DFT results

At the r2SCAN meta-GGA level, Pt₅CrNb in P4/nmm shows a cell volume per atom of 15 Å3/atom.

According to r2SCAN+rVV10, Zn₂SiO₃Se in I4/mmm has a cell volume per atom of 16 Å3/atom.

At the r2SCAN+U+rVV10 level, MnF₃ in C2/c shows a cell volume per atom of 12 Å3/atom. When it is measured, the volume is 12.55 Å³/atom (diffraction).

According to r2SCAN meta-GGA, MoTa₂N in P2₁/m has a cell volume per atom of 14 Å3/atom.

At the r2SCAN meta-GGA level, In₄C in P-3 shows a cell volume per atom of 23 Å3/atom.

At the r2SCAN+rVV10 level, Mo₂Cu₂Te₅ in P2₁/m shows a cell volume per atom of 23 Å3/atom.

According to r2SCAN meta-GGA, Nb3N4 in C2/c (no spin) has a cell volume per atom of 11 Å3/atom.

At the r2SCAN meta-GGA level, Ba2HfNbTe6 in P21/m shows a cell volume per atom of 33 Å3/atom.

According to r2SCAN+rVV10, WMo2O7 in P21/c has a cell volume per atom of 11 Å3/atom.

At the r2SCAN meta-GGA level, MnSiO₄ in I4₁md shows a cell volume per atom of 8 Å3/atom.

At the r2SCAN meta-GGA level, GeRu2O6 in Pbcn shows a cell volume per atom of 10 Å3/atom.

At the r2SCAN+rVV10 level, LaSe2 in P4/nmm shows a cell volume per atom of 26 Å3/atom.

At the r2SCAN meta-GGA level, ordered PtGe₀.₅Si₀.₅ in Pmn2₁ shows a cell volume per atom of 16 Å3/atom.

At the r2SCAN meta-GGA level, MoRu3 in P63/mmc shows a cell volume per atom of 14 Å3/atom.

According to r2SCAN meta-GGA, MnIr2Ga4 in R-3m has a cell volume per atom of 15 Å3/atom.

At the r2SCAN meta-GGA level, CuIr₆Ta₇ in P4/mmm shows a cell volume per atom of 16 Å3/atom.